{"compound": "SrAg2GaS4", "system": "thin (100)-oriented layer, thickness: approx. 10 Å, indexing: ordered cell, substitution: O for outermost S", "method": "HSE", "calculated E_g [eV]": 0.00}
{"compound": "Y3Ni", "space_group": "Pnma", "system": "(110) surface, 8.3 Å slab", "measured": "bulk Y3Ni (Pnma): band gap 0 eV (metallic, no gap)", "method": "r²SCAN", "calculated E_g [eV]": 0.00}
{"compound": "LaPdAgSn2", "space_group": "P4/nmm", "system": "(100) surface, 6.8 Å slab", "method": "HISS", "calculated E_g [eV]": 0.00}
{"compound": "NbPtSi", "space_group": "Pnma", "system": "(110) surface, 8.2 Å film", "method": "GGA-PBEsol", "calculated E_g [eV]": 0.00}
{"compound": "LaCrAs2", "space_group": "R-3m", "system": "(11-20) surface, 4.0 Å slab", "method": "HSEsol", "calculated E_g [eV]": 0.00}
{"compound": "CaMg5As4", "space_group": "P-3m1", "system": "(11-20) surface, 4.3 Å slab", "method": "PBEsol+D3(BJ)", "calculated E_g [eV]": 1.20}
{"compound": "Rh7Ge", "space_group": "Pmm2", "method": "AM05", "calculated E_g [eV]": 0.00}
{"compound": "Au5Cu4", "space_group": "I4/mmm", "method": "OFR2", "calculated E_g [eV]": 0.00}
{"compound": "TiMo3", "space_group": "Cmmm", "system": "(010) surface, 11.2 Å slab", "method": "HSE", "calculated E_g [eV]": 0.00}
{"compound": "Ta2ReMn", "space_group": "Pmma", "method": "HSE", "calculated E_g [eV]": 0.00}
{"compound": "Mg2NbPd3", "space_group": "P4/mmm", "system": "(101) surface, 14.1 Å slab", "method": "HSE", "calculated E_g [eV]": 0.00}
{"compound": "Ga2NP", "system": "thin (110)-oriented layer, thickness: approx. 9 Å, indexing: ordered cell, substitution: As for outermost P", "method": "sX-LDA", "calculated E_g [eV]": 1.85}